Calculated properties

We ran rVV10 on In6AsPSb4 in P3m1, #156 (superlattice, 1/1 stacking) (remark: doubtful: it includes the strain energy of another functional's geometry) and found that its E_f is -0.1 eV per atom.

When Sc2Ag4MgAl in P4/mmm, #123 (superlattice, 1/1 stacking) is calculated with DFT (PBE), the electronic density of states near the Fermi level (within about 0.4 eV) is 0.511 states/eV per atom.

When ZrMoN2 in P-6m2, #187 is calculated with DFT (PBE) (remark: doubtful: it includes the strain energy of another functional's geometry), the E_f is -0.8 eV per atom.

When a sheet of WS2 (two layers, turned 180°, S over a hollow) is calculated with r2SCAN+rVV10, the electron affinity is 4.0 eV.

We ran SevenNet-l3i5 (machine-learned potential) on V2TaTiC4 in P2/c, #13 (superlattice, 2/2 stacking) and found that its V/N is 10 A^3/atom.

When ZrTi in P-6m2, #187 (superlattice, 3/3 stacking) is calculated with DFT (PBEsol), the V/N is 19 A^3/atom.

When a 2D form of InGaSe2 (180°-twisted bilayer, Se-on-Ga stacking) is calculated with PBE+D3(BJ) (remark: doubtful), the electron affinity is 4.3 eV.

When a 2D form of niobium(IV) sulfide (NbS2) is calculated with r2SCAN meta-GGA, the work function Φ is 6.2 eV.

When a 2D form of Bi2Te2S (bilayer, 0° twist, Te atop S) is calculated with r2SCAN+D3(BJ), the electron affinity is 4.5 eV.

We ran DFT-LDA on Zr3CN in R-3, #148 and found that its V/N is 14 A^3/atom.

Measurements on ZrSi (Pnma) find a formation enthalpy of -35.3 kcal/mol, or -0.765 eV/atom (B27, 298 K). We ran DFT (PBE) on alpha-zirconium monosilicide (remark: doubtful: it includes the strain energy of another functional's geometry) and found that its E_f is -1.0 eV per atom.

We ran r2SCAN meta-GGA on CsLuSeS in P2/m, #10 (superlattice, 1/1 stacking) and found that its E_f is -2.0 eV per atom.

When caesium magnesium bromide (CsMgBr3) in P6_3/mmc, #194 is calculated with DFT (PBEsol), the hole effective mass mh* harmonically averaged over directions is 1.259 m_e.

We ran MACE-MPA-0 (machine-learned potential) on HfZrW2N4 in P-6m2, #187 (superlattice, 1/1 stacking) and found that its VRH shear modulus G is 99.13 GPa, its Hill Young's modulus EH is 259.1 GPa, its elastic stiffness c11 is 367.1 GPa, its elastic stiffness c12 is 143.3 GPa, its elastic stiffness c13 is 145.6 GPa and its elastic stiffness c33 is 414.1 GPa.

When V4C2AsP in P-6m2, #187 (superlattice, 1/1 stacking) is calculated with r2SCAN meta-GGA, the electronic density of states near the Fermi level (within about 0.4 eV) is 0.486 states/eV per atom.

When a 2D form of molybdenum(IV) selenide (MoSe2) (double layer, interlayer rotation 180°, Se–Se eclipsed across the interface) is calculated with PBE+D2, the theoretical Eg (direct) is 1.453 eV.

When Sn2TeSe in P4/mmm, #123 is calculated with DFT (PBE), the density is 6.077 g/cm^3, the mean nearest-neighbor separation is 3.119 Å, the unit-cell edge length a is 4.410 Å, the unit cell dimension c is 6.237 Å and the mean Te–neighbor distance (6 nearest neighbors) is 3.119 Å.

Measurements on Os (P63/mmc) find a volume of 13.99 Å³/atom (diffraction). We ran PET-OMat-S (machine-learned potential) on osmium (Os) in P6_3/mmc, #194 and found that its V/N is 14 A^3/atom.

In experiments on K0.5Rb0.5Cl (alloy, rock salt, Fm-3m), the bulk modulus is 16.9 GPa (300 K, adiabatic, from single-crystal constants, resonance). We ran DFT (PBE) on RbKCl2 in P4/mmm, #123 (superlattice, 2/2 stacking) and found that its K0 is 18 GPa.

We ran DFT (PBEsol) on MoNiCuAl in Pmmm, #47 and found that its unit-cell edge length a is 3.657 Å, its lattice constant b is 3.697 Å, its unit cell dimension c is 3.798 Å, its density is 7.926 g/cm^3, its mean nearest-neighbor separation is 2.600 Å and its mean Al–neighbor distance (12 nearest neighbors) is 2.629 Å.

When Sb3AlAs4 in Pmm2, #25 is calculated with DFT (PBE), the V/N is 25 A^3/atom.

When a sheet of Ge2SbScSe5 is calculated with r2SCAN+rVV10, the theoretical Eg (direct) is 0.873 eV.

When ThNBr in P4/nmm is calculated with DFT (PBEsol) (remark: doubtful: it relaxed to a cell whose proportions differ from the given one's by over 8%), the hole effective mass mh* harmonically averaged over directions is 0.988 m_e, the VRH shear modulus G is 39.43 GPa, the Hill Young's modulus EH is 96.81 GPa, the elastic stiffness c11 is 178.1 GPa, the elastic stiffness c12 is 60.19 GPa and the elastic stiffness c13 is 44.70 GPa.

When ZnHg2STe2 in P3m1, #156 is calculated with HSE06 hybrid DFT, the theoretical VBM–CBM gap is 0.0 eV.